DFT results

DFT (PBEsol) gives ZnAl₅O₈ [F4̄3m] a density of 4.041 g/cm³, a mean distance to the nearest neighbour of 1.910 Å, a lattice constant a of 8.141 Å and a mean distance from the Al site to its first shell of neighbours of 1.934 Å. DFT (r2SCAN) gives ordered Mg₀.₅Zn₀.₅O [Pmm2] (Pmm2 ordering) a density of 4.269 g/cm³, a mean distance to the nearest neighbour of 1.968 Å, a lattice constant a of 3.226 Å, a lattice constant b of 9.656 Å and a lattice constant c of 4.558 Å. DFT (PBEsol) predicts that ZnSnSeTe [R3m] has a density of 6.666 g/cm³, a mean distance to the nearest neighbour of 2.811 Å, a lattice constant a of 4.082 Å, a lattice constant c of 20.23 Å and a mean distance from the Sn site to its 6 nearest neighbours of 3.027 Å. DFT (r2SCAN) gives TiGeO₄ [Pnc2] a density of 5.251 g/cm³, a mean distance to the nearest neighbour of 1.870 Å, a lattice constant a of 4.852 Å, a lattice constant b of 4.472 Å, a lattice constant c of 5.378 Å and a mean distance from the Ti site to its 6 nearest neighbours of 1.971 Å. PBE+D3(BJ) predicts that ZrTiI8 [P2] has a density of 5.029 g/cm³, a mean distance to the nearest neighbour of 2.718 Å, a lattice constant a of 6.899 Å, a lattice constant b of 8.242 Å, a lattice constant c of 7.052 Å and a β of the conventional cell of 108.1 °. DFT (PBE) predicts that TaSbO₅ [Cmcm] has a density of 4.884 g/cm³, a mean distance to the nearest neighbour of 1.902 Å, a lattice constant a of 7.495 Å, a lattice constant b of 9.284 Å, a lattice constant c of 7.479 Å and a mean distance from the Sb site to its 5 nearest neighbours of 1.907 Å. DFT (PBEsol) gives Co2PtNi5 [Cmmm] a density of 11.38 g/cm³, a mean distance to the nearest neighbour of 2.455 Å, a lattice constant a of 7.073 Å, a lattice constant b of 7.101 Å, a lattice constant c of 3.523 Å and a mean distance from the Co site to its 12 nearest neighbours of 2.501 Å. DFT (PBE) predicts that TiSnSr₂O₆ [P4/mmm] has a density of 5.556 g/cm³, a mean distance to the nearest neighbour of 2.147 Å, a lattice constant a of 4.036 Å, a lattice constant c of 8.034 Å and a mean distance from the Sr site to its 12 nearest neighbours of 2.850 Å. DFT (PBEsol) gives ordered Hf₀.₅Zr₀.₅O₂ [I4₁/a] a density of 8.380 g/cm³, a mean distance to the nearest neighbour of 2.064 Å, a lattice constant a of 5.057 Å, a lattice constant c of 10.34 Å and a shortest distance from Zr to another atom of 2.073 Å. DFT (PBE) gives ordered Sn₀.₅Ge₀.₅O₂ [Cmmm] a density of 6.335 g/cm³, a mean distance to the nearest neighbour of 1.952 Å, a lattice constant a of 6.527 Å, a lattice constant b of 6.645 Å, a lattice constant c of 3.087 Å and a mean distance from the Sn site to its 6 nearest neighbours of 2.071 Å. DFT (PBE) predicts that AlY₃N₄ [C2/m] has a density of 5.443 g/cm³, a mean distance to the nearest neighbour of 2.305 Å, a lattice constant a of 11.05 Å, a lattice constant b of 3.333 Å, a lattice constant c of 5.861 Å and a β of the conventional cell of 98.82 °. DFT (PBE) predicts that LiFeHfO4 [I-4m2] has a density of 6.262 g/cm³, a mean distance to the nearest neighbour of 2.039 Å, a lattice constant a of 3.990 Å, a lattice constant c of 10.17 Å and a mean distance from the Hf site to its 6 nearest neighbours of 2.085 Å. DFT (PBEsol) predicts that ordered CsGeCl₁.₅I₁.₅ [P4̄m2] has a density of 4.302 g/cm³, a mean distance to the nearest neighbour of 2.961 Å, a lattice constant a of 5.582 Å, a lattice constant c of 11.12 Å and a mean distance from the Ge site to its 6 nearest neighbours of 2.789 Å. DFT-LDA gives Zn₃Be₂SeTe₄ [Imm2] a density of 5.618 g/cm³, a mean distance to the nearest neighbour of 2.465 Å, a lattice constant a of 4.057 Å, a lattice constant b of 4.065 Å, a lattice constant c of 28.80 Å and a mean distance from the Be site to its 4 nearest neighbours of 2.407 Å. DFT (PBEsol) predicts that Al₂CdAg₅ [Pmm2] has a density of 8.799 g/cm³, a mean distance to the nearest neighbour of 2.804 Å, a lattice constant a of 4.616 Å, a lattice constant b of 5.825 Å, a lattice constant c of 4.953 Å and a mean distance from the Al site to its 12 nearest neighbours of 2.864 Å. DFT (PBE) gives Au₃Co₂Fe₂ [I4mm] a density of 13.54 g/cm³, a mean distance to the nearest neighbour of 2.616 Å, a lattice constant a of 2.790 Å, a lattice constant c of 25.86 Å and a mean distance from the Au site to its 12 nearest neighbours of 2.828 Å. DFT (PBEsol) gives Mn₃Ge [Pm3̄m] a density of 8.429 g/cm³, a mean distance to the nearest neighbour of 2.548 Å, a lattice constant a of 3.603 Å and a mean distance from the Mn site to its 12 nearest neighbours of 2.548 Å. Experiment gives it a = 3.802 Å (powder, X-ray Rietveld refinement). DFT (PBEsol) predicts that Ni₃NCl₃ [Pm3̄m] has a density of 5.396 g/cm³, a mean distance to the nearest neighbour of 2.251 Å, a lattice constant a of 4.502 Å and a mean distance from the Ni site to its 6 nearest neighbours of 2.251 Å. DFT (PBE) predicts that ordered Sn₀.₁₂₅Ge₀.₁₂₅Si₀.₇₅ [P1] (P1 ordering, 67% unlike pairs) has a density of 3.321 g/cm³, a mean distance to the nearest neighbour of 2.402 Å, a lattice constant a of 7.995 Å, a lattice constant b of 8.916 Å and a lattice constant c of 8.927 Å. DFT (PBEsol) predicts that Al₂In₂Ca [Imm2] has a density of 4.494 g/cm³, a mean distance to the nearest neighbour of 2.817 Å, a lattice constant a of 4.507 Å, a lattice constant b of 4.583 Å, a lattice constant c of 11.58 Å and a mean distance from the Ca site to its 16 nearest neighbours of 3.575 Å. DFT (PBE) gives Sc3InN4 [Pmmm] a density of 5.322 g/cm³ and a mean distance to the nearest neighbour of 2.261 Å. DFT (PBEsol) gives YLuN₂ [P4/mmm] a density of 8.882 g/cm³, a mean distance to the nearest neighbour of 2.389 Å, a lattice constant a of 3.379 Å, a lattice constant c of 4.779 Å and a mean distance from the Lu site to its 6 nearest neighbours of 2.389 Å. DFT (PBEsol) predicts that ordered W₀.₂₅Mo₀.₇₅O₂ [Cmmm] has a density of 7.602 g/cm³, a mean distance to the nearest neighbour of 1.969 Å, a lattice constant a of 6.939 Å, a lattice constant b of 6.958 Å, a lattice constant c of 5.426 Å and a mean distance from the Mo site to its 6 nearest neighbours of 2.018 Å. DFT (PBEsol) predicts that Cd5SeTe4 [I4/mmm] has a density of 7.323 g/cm³, a mean distance to the nearest neighbour of 2.899 Å, a lattice constant a of 4.186 Å, a lattice constant c of 29.80 Å and a mean distance from the Cd site to its 6 nearest neighbours of 2.968 Å.